Calculated properties

Measurements on NiF2 (P42/mnm) find an ordered moment of 1.99 μB (rutile, powder, for Ni, neutron diffraction).
Task: estimate the DFT (PBE) result for rutile nickel difluoride in #136.
Answer: largest local magnetic moment (spin contribution) 1.705 Bohr magnetons

Task: estimate the MACE-MPA-0 (machine-learned potential) result for Ni2Ge in P63/mmc (at 10 GPa).
Answer: volume per atom 11.3 Å^3/atom

Q: What does r2SCAN meta-GGA give for ScCu₂GaO₄ in #164?
A: The G_VRH is 54.13 GPa, the Young's modulus (Voigt–Reuss–Hill average) is 145.8 GPa, the elastic stiffness c11 is 227.2 GPa, the elastic stiffness c12 is 84.93 GPa and the elastic stiffness c13 is 107.4 GPa.

Q: What does DFT (PBEsol) give for VOs₂Al in #225 (remark: without LO-TO splitting)?
A: The highest Γ-point phonon frequency is 357 cm^-1.

Experimentally, unstrained Fe0.25Ni0.75 (Pm-3m) has a saturation moment per atom of 1.22 μB (single crystal, 300 K, atomically ordered, volume magnetization).
Task: estimate the DFT (PBEsol) result for awaruite (Ni₃Fe) (+1.6% biaxial strain parallel to (110)).
Answer: magnetic moment 1.18 Bohr magnetons per atom

Q: What does DFT (PBE) give for MgCd₂STe₂ in #44?
A: The volume per atom is 31.6 Å^3/atom.

Task: estimate the DFT (PBEsol) result for RbV2O5 in Pmmn.
Answer: θ_D from elastic constants 358.7 K

Task: estimate the r2SCAN meta-GGA result for ZrC (zirconium monocarbide) in #194.
Answer: wavenumber of the lowest-lying optical phonon at the Brillouin zone centre (negative if imaginary) 206.6 cm^-1

Experimentally, Al0.2Ga0.8Sb (alloy, F-43m) has a band gap of 0.94 eV (300 K, cast ingot, p-type 8.6e17 to 2.8e18 cm-3, optical).
Q: What does PBE0@PBE give for Ga₄AlSb₅ in #82?
A: The computed energy gap is 1.53 eV.

Q: What does DFT (PBE) give for CuTaO3 in Cmcm (remark: doubtful)?
A: The hole eff. mass (directional harmonic avg.) is 1.429 m_0, the aggregate compressional wave velocity V_P is 3.450 km/s, the speed of sound (shear waves, polycrystal) is 1.587 km/s and the θ_D from elastic constants is 208.4 K.

Task: estimate the DFT (PBEsol) result for antiperovskite Fe₃GaN in #221 (FM ordering) (remark: doubtful: the average over energy may be far from the value at the Fermi level itself, and can even change the other way).
Answer: D(E) averaged from about 0.4 eV below to about 0.4 eV above E_F 0.945 states/eV per atom

Task: estimate the DFT (PBEsol) result for TiTa₂W₂Cr in #12 (uniaxial [100] strain of +3.6%).
Answer: D(E) averaged from about 0.2 eV below to about 0.2 eV above E_F 0.448 states/eV per atom, energy difference ΔE with respect to the unstrained lattice 16.74 meV atom⁻¹ and σ_uniaxial (tensile > 0) 9.350 GPa

Q: What does DFT (PBE) give for a sheet of GaS (+1.6% uniaxial strain in its plane, at right angles to a shortest lattice vector)?
A: The ionization energy is 6.19 eV.

Q: What does GFN1-xTB (tight binding) give for In3PAs2 in I-4m2?
A: The wavenumber of the lowest-lying optical phonon at the Brillouin zone centre (negative if imaginary) is 23.30 cm^-1.

Q: What does HSE06 hybrid DFT give for InAlAsSb in #25 (uniaxial [001] strain of +3.6%)?
A: The computed energy gap is 0.57 eV.

Q: What does RPBE give for TaW in #166 (remark: doubtful: it includes the strain energy of another functional's geometry)?
A: The ΔE (vs. Cmmm phase) is 434.7 meV atom⁻¹.